crystal	symmetry	expt.	method	ΔH$_{f}$ [eV atom⁻¹]
rhombohedral Ag1 F6 In1	R$\bar{3}$	-	r2SCAN+rVV10	-2.0
β-magnesium arsenide	P$\bar{3}$m1	Mg3As2 (phase not stated): formation enthalpy -440 kJ/mol (298 K, Knudsen effusion mass spectrometry)	r²SCAN	-0.8
monoclinic Sb$_{2}$O$_{5}$ (antimony pentoxide)	C2/c	formation enthalpy -971.9 kJ/mol (298 K, Barin thermochemical tables)	r²SCAN	-1.4
Mg6NiFeO8	P4/mmm	-	r2SCAN+U	-2.6
tetragonal Fe2 Si2 Sm1	I4/mmm	-	r²SCAN	-0.6
diopside (calcium magnesium metasilicate)	-	formation enthalpy -3210.8 kJ/mol, or -3.3277 eV/atom (diopside, 298.15 K)	r²SCAN	-3.2
hexagonal Ba1 Cu4 Si1	P$\bar{6}$m2	-	r²SCAN	0.0
CaTi4Sn3O12	Pmmn	-	r²SCAN	-2.7
Be2OS	I-42d	-	r²SCAN	-1.9
TaNbAu	P4/nmm	-	PBEsol	-0.1
tetragonal Rb1 S4 V18	P4/mmm	-	r²SCAN	-0.4
tetragonal Al1 Pt4 Zn11	P$\bar{4}$2m	-	r²SCAN	-0.5
orthorhombic La3 Si1	Cmcm	-	r²SCAN	-0.4
Li16Ca8Si7O28(O2)2	I-42m	-	HSE06	-2.6
hexagonal Cu1 Mg1 Sm1	P$\bar{6}$2m	-	r²SCAN	-0.2
triclinic Cu1 In36 Na1 Ni17 Sn5	P1	-	r²SCAN	-0.2